DFT results

tetragonal NaLiN [I4/mmm, no. 139] was studied in r2SCAN+rVV10, where its calculated band-gap energy equals 0.00 eV.
orthorhombic KSnI3 [Cmcm, no. 63] was studied in HSE06 hybrid DFT, where its calculated band-gap energy equals 2.36 eV.
monoclinic Cs2CrTiCl6 [C2/m, no. 12] was studied in r2SCAN+rVV10, where its calculated band-gap energy equals 0.42 eV.
monoclinic KHP2O6 [C2, no. 5] was studied in DD-r2SCANH, where its calculated band-gap energy equals 10.52 eV.
monoclinic Cs4Ni3FeO8 [Cm, no. 8] was studied in r2SCAN+U, where its calculated band-gap energy equals 1.41 eV.
tetragonal NaAlI4 [P-42c, no. 112] was studied in GGA-PBE, where its calculated band-gap energy equals 3.64 eV.
Within HSE06 hybrid DFT, NaLi3Mg(CO3)3 [Pm] is found to have a calculated band-gap energy of 6.66 eV.
In the lab, AgSbS2 (phase not stated) shows a band gap of 1.73 eV. Within r2SCAN meta-GGA, cubic AgSbS2 [Fd-3m, no. 227] is found to have a calculated band-gap energy of 0.57 eV.
orthorhombic MnZn2As2 [Pmmn, no. 59] was studied in HSE06 hybrid DFT, where its calculated band-gap energy equals 1.01 eV.
Within DD-RSH-CAM, monoclinic SiPN3 [Cc, no. 9] is found to have a calculated band-gap energy of 6.97 eV.
HeAlF3 [Pm-3m] was studied in HSE06 hybrid DFT, where its calculated band-gap energy equals 11.24 eV.
Within HSEsol, hexagonal RbSnP [P63mc, no. 186] is found to have a calculated band-gap energy of 1.30 eV.
rhombohedral H3PO [R3m, no. 160] was studied in r2SCAN+D4, where its calculated band-gap energy equals 5.05 eV.
cubic CuGaCr4O8 [F-43m, no. 216] was studied in r2SCAN+U, where its calculated band-gap energy equals 1.50 eV.
tetragonal Fe3GeN [I4/mcm, no. 140] was studied in r2SCAN meta-GGA, where its calculated band-gap energy equals 0.00 eV.
When TlPbI3 (Cmcm) is measured, the band gap is 2.23 eV (powder, 295 K, diffuse reflectance). orthorhombic TlPbI3 [Cmcm, no. 63] was studied in an optimally tuned hybrid with spin-orbit coupling, where its calculated band-gap energy equals 2.51 eV.
Within HSE06 hybrid DFT, hexagonal CaAgAs [P-62m, no. 189] is found to have a calculated band-gap energy of 0.00 eV.
Within HSE06 hybrid DFT, orthorhombic Cs2Pb3S4 [Ibam, no. 72] is found to have a calculated band-gap energy of 1.66 eV.
monoclinic YP5 [P21/m, no. 11] was studied in GW (G0W0@r2SCAN), where its calculated band-gap energy equals 0.78 eV.
orthorhombic NaInTeSe [I212121, no. 24] was studied in HSEsol, where its calculated band-gap energy equals 2.22 eV.
Within G0W0 with spin-orbit coupling, CsSrBr2Cl [Cmcm] is found to have a calculated band-gap energy of 7.52 eV.
As measured, CePtSi (I41md) has a band gap of 0 eV (a metal, no gap). Within r2SCAN meta-GGA, tetragonal CePtSi [I41md, no. 109] is found to have a calculated band-gap energy of 0.00 eV.
Experimentally, PbGeO3 (phase not stated) has an optical gap of 3.94 eV (powder, nanostructure, flower-like microstructures of nanorods 100-300 nm wide, optical absorption edge). rhombohedral PbGeO3 [R-3, no. 148] was studied in r2SCAN meta-GGA, where its calculated band-gap energy equals 3.66 eV.
Within r2SCAN meta-GGA, cubic KGdPd4 [F-43m, no. 216] is found to have a calculated band-gap energy of 0.00 eV.